Compound & Symmetry & Case & Theory & Remark & Result & experimental value \\
\hline
SnPtS$_{2}$Se$_{2}$ & C2/m, #12 & uniaxially strained by -0.8% along [001] & HSE06+D3(BJ) & - & lowest zone-center optical phonon frequency (negative if imaginary) 87.07 cm⁻¹ & - \\
Fr$_{2}$MnCl$_{6}$ & Fm$\bar{3}$m, #225 & - & HISS & - & computed band gap E$_{g}$ 2.74 eV & - \\
MnP-type PdSn & - & - & revTPSS & - & computed band gap E$_{g}$ 0.00 eV & band gap 0 eV (B31, a metal, no gap) \\
AlScIn2N4 & Cmmm & - & r2SCAN+D3(BJ)-ATM+SOC & - & volume per atom 11.2 Å³/atom & - \\
Li$_{5}$AuCu$_{4}$ & Cmmm, #65 & - & LDA & - & volume per atom 12.3 Å³/atom & - \\
AuNCO & P2$_{1}$/m, #11 & at the lattice parameters of AgNCO & DSH & - & computed band gap E$_{g}$ 4.73 eV & - \\
Sn$_{3}$PtS$_{7}$Te & R3m, #160 & - & HSE06 & - & formation energy -0.38 eV/atom & - \\
AcZn$_{2}$VN$_{4}$ & I$\bar{4}$2m, #121 & uniaxially strained by +2% along [001] & PBEsol & - & lowest zone-center optical phonon frequency (negative if imaginary) 131.7 cm⁻¹; average ε$_{∞}$ 9.262; n$_{∞}$ (orientational average) 3.043 & - \\
Na4RaP2 & R-3m & -3% uniaxial strain along [1-100] & r2SCAN & - & strain energy E$_{s}$ 4.694 meV atom⁻¹; uniaxial stress σ (positive in tension) -1.938 GPa & - \\
Si$_{3}$C & P$\bar{3}$m1, #164 & uniaxially strained by +1% along [11$\bar{2}$0] & r2SCAN & - & computed band gap E$_{g}$ 0.00 eV & - \\
CdMnSe2 & Pmm2 & - & MACE-MPA-0 (machine-learned potential) & not the ground state & isotropic shear modulus μ (Hill approximation) 12.75 GPa; isotropic Young's modulus in the Voigt–Reuss–Hill (VRH) scheme 34.71 GPa; ν$_{H}$ 0.362; longitudinal wave speed c$_{L}$ in a polycrystal 3.507 km/s; S-wave velocity of the polycrystalline material 1.633 km/s; Debye temperature (elastic) 179.7 K & - \\
NbVFe2Sb2 & P-4m2 & - & GW (G0W0 from PBEsol) & - & computed band gap E$_{g}$ 0.38 eV & - \\
Cu4SnAs10 & R3m & on the lattice of Cu4SnP10 & LDA & - & DOS within ~0.4 eV of E$_{F}$ 0.166 states/eV per atom & - \\
WAl$_{2}$Cu & P4/mmm, #123 & - & mBEEF & - & DOS within ~0.2 eV of E$_{F}$ 0.463 states/eV per atom; average Fermi velocity 6.094 10⁵ m/s & - \\
CaSn$_{2}$Br$_{6}$ & R$\bar{3}$m, #166 & at the lattice parameters of CaPb$_{2}$Br$_{6}$ & PBE0 & - & computed minimum direct band gap 3.662 eV & - \\
YZnSn$_{2}$ & P4/nmm, #129 & +1% equibiaxial strain in (001) & MACE-MPA-0 (machine-learned potential) & - & volume per atom 23.8 Å³/atom & - \\
W5Ag & Cmmm & - & r2SCAN+SOC & - & DOS within ~0.4 eV of E$_{F}$ 0.719 states/eV per atom & - \\
MnNi$_{4}$ & Immm, #71 & - & PBEsol & - & DOS within ~0.2 eV of E$_{F}$ 1.608 states/eV per atom; spin polarisation near the Fermi level -16.40 %; isotropic shear modulus μ (Hill approximation) 95.45 GPa; isotropic Young's modulus in the Voigt–Reuss–Hill (VRH) scheme 239.6 GPa; maximum site-projected spin moment 2.565 Bohr magnetons; ν$_{H}$ 0.255 & MnNi4 (alloy, Fm-3m): Young's modulus 191 GPa (nanoindentation); Ni0.8Mn0.2 (alloy): ordered moment 0.98 μB (for Mn, 96 K, in 20 kOe field, neutron diffuse scattering) \\
Sn$_{4}$HgPbS$_{2}$Te$_{4}$ & Cm, #8 & - & PET-OMat-S (machine-learned potential) & - & formation energy -0.29 eV/atom & - \\
Y$_{3}$AuAl$_{3}$Si$_{2}$ & P$\bar{6}$2m, #189 & - & HSE06 & - & formation energy -0.78 eV/atom & - \\
TaZnGe2 & P4/nmm & - & PBEsol & - & DOS within ~0.2 eV of E$_{F}$ 0.452 states/eV per atom & - \\
CsRbSr$_{2}$P$_{2}$ & P4mm, #99 & - & HSE06 & - & computed band gap E$_{g}$ 1.65 eV & - \\
zinc blende gallium mononitride & F$\bar{4}$3m, #216 & +3% [111] uniaxial strain, lateral dimensions fixed & HSE06 & - & computed band gap E$_{g}$ 2.70 eV & unstrained GaN (cubic, F-43m): band gap 3.23 eV (300 K) \\
ThO2 & Fm-3m & -0.75% uniaxial strain along [111] & r2SCAN & - & lattice constant a 5.598 angstrom; calculated density 9.998 g/cm³; mean nearest-neighbour (NN) spacing 2.411 angstrom; shortest bond length from Th to its first coordination sphere 2.411 angstrom; longest center-to-vertex distance in the Th coordination polyhedron 2.428 angstrom; mean strain normal to the load axis 0.252 % & unstrained ThO2 (cubic, Fm-3m): a = 5.597 Å; unstrained ThO2 (face-centered cubic, Fm-3m): density 10 g/cm³ (298 K, x-ray) \\
InGa2N2As & Imm2 & +0.75% biaxial strain in the (001) plane & PBEsol & - & lowest zone-center optical phonon frequency (negative if imaginary) 63.28 cm⁻¹ & - \\
V4SnN2O & P-6m2 & on the lattice of Ti4SnN2O & PBEsol+DMFT & - & largest lasting magnetic moment of any d shell in the paramagnetic regime 0.684 Bohr magnetons; largest unscreened (instantaneous) d-shell local moment 1.888 Bohr magnetons; quasiparticle mass enhancement factor m*/m$_{b}$ 1.721 & - \\
SrCaPb2TeSeS2 & Pm & - & HSE06 & - & volume per atom 29.2 Å³/atom & - \\
TaMn$_{4}$Ru & F$\bar{4}$3m, #216 & +2% equibiaxial strain in (111), other strain components zero & BEEF-vdW & - & DOS within ~0.2 eV of E$_{F}$ 1.114 states/eV per atom; strain energy E$_{s}$ 17.91 meV atom⁻¹; mean biaxial stress (tension positive) 11.23 GPa & - \\
LaAgInGa$_{2}$ & C2, #5 & - & PBEsol & - & DOS within ~0.4 eV of E$_{F}$ 0.317 states/eV per atom; maximum phonon frequency at Γ (simulation cell) 231.7 cm⁻¹ & - \\
Sn3STe5 & P3m1 & - & HSE06 & - & DOS within ~0.2 eV of E$_{F}$ 0.493 states/eV per atom & - \\
Sn$_{2}$GePb$_{9}$ & P3m1, #156 & - & r2SCAN & - & calculated density 7.712 g/cm³; mean nearest-neighbour (NN) spacing 2.911 angstrom; lattice constant a 4.754 angstrom; lattice constant c 23.92 angstrom; mean bond length between the Pb site and its 4 nearest neighbours 2.964 angstrom & - \\
In3GaTeS3 & Pm & +1.5% biaxial strain in the (001) plane & PBEsol & - & strain energy E$_{s}$ 2.060 meV atom⁻¹; mean biaxial stress (tension positive) 0.863 GPa & - \\